Calculated properties

crystal & space group & system & theory & remark & result & measured \\
\hline
CaTlBr3 & P21/m & sheet, 2 layers & rVV10 & - & computed minimum vertical band gap 3.544 eV & - \\
BiRhBr6 & C2 & atomically thin sheet, 3 layers & TM & - & computed minimum vertical band gap 1.643 eV & - \\
Ga3Al2As5 & I-4m2 & - & HSE06 & - & computed minimum vertical band gap 1.829 eV & Al0.40Ga0.60As (alloy, F-43m): band gap 1.92 eV (film, 296 K, band-edge photoluminescence peak energy, composition by AES) \\
(010) Mg2Cd3Se2Te3 surface & Cm & 8.9 Å film & HSE06 & - & computed minimum vertical band gap 2.648 eV & - \\
CuAlTe2 & Pm & sheet, 2 layers & LDA & - & computed minimum vertical band gap 0.956 eV & bulk CuAlTe2 (I-42d): band gap 2.06 eV \\
(001) Tl2CdGeS4 surface & I-42m & 16.2 Å film & HSE06 & - & computed minimum vertical band gap 0.558 eV & - \\
PbAl2ZrO6 & P-3m1 & (10-10) surface, 6.0 Å film & HSE06 & - & computed minimum vertical band gap 3.538 eV & - \\
(100) ordered CdSe0.4Te0.6 surface & Imm2 & 6.7 Å film & HSE06 & - & computed minimum vertical band gap 2.247 eV & - \\
(100) Ga5PAs2Sb2 surface & I-4m2 & 6.2 Å film & HSE06 & - & computed minimum vertical band gap 0.903 eV & - \\
(001) MgY2Te4 surface & C2/m & 13.1 Å film & BEEF-vdW & - & computed minimum vertical band gap 0.209 eV & - \\
rhodium(III) bromide & C2/m & atomically thin sheet, 1 layer & HISS & - & computed minimum vertical band gap 3.672 eV; hole effective mass (harmonic mean over directions) 4.114 m_0 & - \\
Ca2SCl2 & R-3m & atomically thin sheet, 3 layers & sX-LDA & - & computed minimum vertical band gap 4.972 eV & - \\
(100) In2AlNAs2 surface & I-4m2 & 5.9 Å film & LDA & doubtful: the gap is so narrow that the bands may be crossed or inverted & computed minimum vertical band gap 0.043 eV & - \\
MgTe & R-3m & sheet, 4 layers & HSE12 & - & computed minimum vertical band gap 3.504 eV & bulk MgTe (F-43m): band gap 3.6 eV \\
Pb3Sn2Se4Te & R3m & - & r²SCAN & - & computed minimum vertical band gap 0.391 eV & - \\
AgTeI & C2/m & (100) surface, 10.9 Å film & TM & - & computed minimum vertical band gap 0.402 eV & - \\
Rb4KH5 & R-3m & (11-20) surface, 4.1 Å film & HSE06 & - & computed minimum vertical band gap 3.170 eV & - \\
(010) Pb4SnS3Se2 surface & Cm & 6.3 Å film & vdW-DF-cx & - & computed minimum vertical band gap 0.882 eV & - \\
BaSrBiAt & R3m & (11-20) surface, 10.0 Å film & HSE06 & - & computed minimum vertical band gap 1.175 eV & - \\
Sb3AsS6 & Pmc21 & sheet, 1 layer & HSE06+D3(BJ) & - & computed minimum vertical band gap 1.692 eV & - \\
ZrSnS4 & P21/m & sheet, 2 layers & HSE06+D3 & - & computed minimum vertical band gap 2.297 eV & - \\
tungsten ditelluride & P-6m2 & atomically thin sheet, 2 layers & LDA+SOC & - & computed minimum vertical band gap 0.711 eV & - \\
(110) Cu2HgSiS2Se2 surface & Fmm2 & 11.1 Å film & PBEsol+D3(BJ) & doubtful: the gap is so narrow that the bands may be crossed or inverted & computed minimum vertical band gap 0.222 eV & - \\
(010) Pb3SnS4 surface & P21/m & 4.1 Å film & HSEsol & - & computed minimum vertical band gap 2.300 eV & - \\